DFT results

orthorhombic CoTe2 (space group Pnnm), compare: elements; RPBE; RPBE equilibrium volume 22.76 Å^3/atom; energy of formation E_f at the RPBE level -0.109 eV per atom; highest RPBE on-site magnetic moment 0.81 μ_B; vs experiment: volume 21.60 Å³/atom (diffraction), formation enthalpy -19.5 kcal/mol (measured at 603-723 K, corrected to 298 K with estimated heat capacity change, emf cell)
LaYCo2Ni6B2 (space group P6/mmm), compare: mixture; RPBE; RPBE equilibrium volume 13.21 Å^3/atom; energy of formation E_f at the RPBE level -0.359 eV per atom; highest RPBE on-site magnetic moment 1.47 μ_B
niobium platinum silicide NbPt3Si (space group P4/nmm), compare: mixture; RPBE; RPBE equilibrium volume 16.26 Å^3/atom; energy of formation E_f at the RPBE level -0.704 eV per atom
Rh(NO2)3 (space group R3), compare: elements; RPBE; RPBE equilibrium volume 12.84 Å^3/atom; energy of formation E_f at the RPBE level -0.197 eV per atom
lithium lutetium oxide LiLuO2 (space group I4_1/amd), compare: structure; RPBE; RPBE equilibrium volume 12.60 Å^3/atom; energy of formation E_f at the RPBE level -2.760 eV per atom
Ce2Fe6Be11 intermetallic (space group R-3m), compare: mixture; RPBE; RPBE equilibrium volume 11.29 Å^3/atom; energy of formation E_f at the RPBE level -0.090 eV per atom; highest RPBE on-site magnetic moment 1.63 μ_B
TiTa2VCr5 intermetallic (space group P-3m1), compare: elements; RPBE; RPBE equilibrium volume 14.22 Å^3/atom; energy of formation E_f at the RPBE level -0.133 eV per atom
Be2B6O11 (space group P-1), compare: mixture; RPBE; RPBE equilibrium volume 7.44 Å^3/atom; energy of formation E_f at the RPBE level -2.242 eV per atom
AlB2-type ThNi2, compare: structure; RPBE; RPBE equilibrium volume 18.89 Å^3/atom; energy of formation E_f at the RPBE level -0.436 eV per atom; vs experiment: volume 17.47 Å³/atom (diffraction)
rhenium osmium carbide Re4OsC (space group Pmm2), compare: mixture; RPBE; RPBE equilibrium volume 13.35 Å^3/atom; energy of formation E_f at the RPBE level -0.027 eV per atom